First-principles data

Formula	Symmetry	Case	Functional	Remark	Result	measured
ZrNiSi3	Cmmm	at 6 GPa	HSE	-	density of states within about 0.2 eV of the Fermi energy 0.162 states/eV per atom	-
Na2AuGaF6	C2/m	-	HLE17	-	electron effective mass m* 0.89 m₀	-
YBr3 (yttrium(III) bromide)	P6_3/m	-	DFT-LDA	-	calculated minimum direct band gap 2.834 eV	-
RhCo3P	Pm-3m	-	GGA-PBEsol	-	ΔH_f 0.46 eV/atom	-
La2CuAu3In4	P-4m2	-	GGA-PBEsol	-	ΔH_f -0.52 eV/atom	-
Ag3AuIn8	Ibam	-	HSE	doubtful: it includes the strain energy of another functional's geometry	ΔH_f -0.09 eV/atom	-
PbZn5Te6	P3m1	-	SevenNet-l3i5 (machine-learned potential)	-	volume 31.9 Å3/atom	-
BaCa4Bi2O2	Pmm2	-	GGA-PBEsol	-	lowest zone-center optical phonon frequency (negative if imaginary) 46.04 cm⁻¹	-
MnB2 (manganese diboride)	P6/mmm	on the lattice of NbB2	r²SCAN	-	net spin moment 1.14 μB per atom	unstrained MnB2 (AlB2 type, P6/mmm): saturation moment per atom = 0.0833 μB (bulk magnetic measurements)
NiAu2	C2/m	at 4 GPa	r²SCAN	doubtful	volume 14.9 Å3/atom	-
C14H16Ag2N6O8	P-1	-	r2SCAN+D3(BJ)	-	unit-cell edge length b 7.982 Å; c lattice constant 8.785 Å; crystallographic density D_x 2.257 g/cm3; mean NN distance 1.196 Å; minimum first-shell coordination distance d_min of N 1.246 Å; maximum first-shell N–neighbour separation r_max 1.379 Å	a = 8.076, b = 8.084, c = 8.808 Å (153 K, on the paper's own axes)
LiBa4Bi3O12	Im-3m	-	GGA-PBEsol	-	volume 15.3 Å3/atom	-
BaZrHf2O7	C2	-	GGA-PBEsol	-	low-frequency dielectric constant 23.0	-
Ca2CoAlO6	C2/m	-	vdW-DF2	doubtful: it includes the strain energy of another functional's geometry	ΔH_f -2.56 eV/atom	-
Rb2Sn3Te5	C2/m	-	GGA-PBEsol	-	B_0 17 GPa	-
Cu2CdSnSe3Te	Ama2	-	HSE	-	calculated E_g 0.39 eV	-